Simulation summary

crystal  space group  system  functional  remark  result  experiment
bilayer iridate Sr₃Ir₂O₇  #68  -2% uniaxial strain along [100]  DFT (r2SCAN)  doubtful  density of states within about 0.4 eV of the Fermi level 0.511 states/eV per atom  -
Mg₂Hg₃Te₅  #44  -  MACE-MPA-0 (machine-learned potential)  -  shear modulus (Hill average) 13.75 GPa; Young's modulus (Hill average) 36.52 GPa; Poisson's ratio (Hill average) 0.328; longitudinal speed of sound in a polycrystal 3.009 km/s; transverse speed of sound in a polycrystal 1.524 km/s; elastic Debye temperature 153.8 K  -
In₂AsSb  #115  at 1.5 GPa  RPBE  without LO-TO splitting  top optical phonon 192 cm⁻¹  -
Cd6SeSTe4  P3  -2.4% uniaxial strain along [1-100]  DFT (r2SCAN)  -  hole mass (harmonic mean over directions) 0.257 m_e; energy relative to the unstrained cell 2.655 meV/atom; uniaxial stress, positive in tension -1.020 GPa  -
SnSi7  P-43m  -  SCAN  -  volume 22 Å³ per atom  -
LaYO₃  #156  +1.2% biaxial strain in the (0001) plane  DFT (PBE)  doubtful  hole mass (harmonic mean over directions) 1.222 m_e  -
Hf2ZrS4Se2  -  sheet, +3.2% uniaxial strain along a shortest lattice vector, other dimensions held  DFT (r2SCAN)  -  electron affinity 5.0 eV  -
Ga₂PAs  #115  on the lattice of In2PAs  DFT (PBE)  -  lowest optical phonon at the zone centre (negative if imaginary) 90.24 cm⁻¹  -
CsRbMnH6  F-43m  -  PET-OMat-S+D3(BJ) (machine-learned potential)  -  energy of formation -0.1 eV per atom  -
FeNiB  Fmmm  -  SCAN  -  density of states within about 0.2 eV of the Fermi level 0.549 states/eV per atom; spin polarisation near the Fermi level -46.41 %; largest spin moment on one atom 2.405 μB  -
rocksalt InN  -  -  DFT (PBE)  -  volume 13 Å³ per atom  InN (P63mc): volume 15.39 Å³/atom (diffraction)
VTiTe4  P2/m  -  vdW-DF-cx  -  density of states within about 0.2 eV of the Fermi level 0.628 states/eV per atom; spin polarisation near the Fermi level 55.95 %; largest spin moment on one atom 1.392 μB  -